First-principles data

[r2SCAN meta-GGA] orthorhombic BaCu5Sb3 (Cmcm): formation enthalpy = -0.26 eV/atom
[r2SCAN+U+rVV10] triclinic cobalt pyroborate (P-1): calculated minimum direct band gap = 3.39 eV
[r2SCAN+U] triclinic AlCrF5 (P-1): density ρ = 3.17 g/cm^3, E_compound − E_competing phases = 35 meV per atom
[r2SCAN+U] orthorhombic CdFeF4 (Cmmm): density ρ = 4.94 g/cm^3, E_compound − E_competing phases = 32 meV per atom
[DFT (PBEsol)] BaNi2V2O8 (R-3): density ρ = 5.05 g/cm^3
[r2SCAN meta-GGA] rhombohedral Ti3Ni7B2 (R-3m), spin polarization neglected: volume per atom = 11.1 A^3/atom
[DFT (PBE)] ZrIr (P63/mmc): volume per atom = 20.1 A^3/atom; vs expt.: ZrIr (Pm-3m): volume 18.26 Å³/atom (diffraction)
[DFT (PBE)] tetragonal PrCu2Ge2 (I4/mmm): K_0 = 96 GPa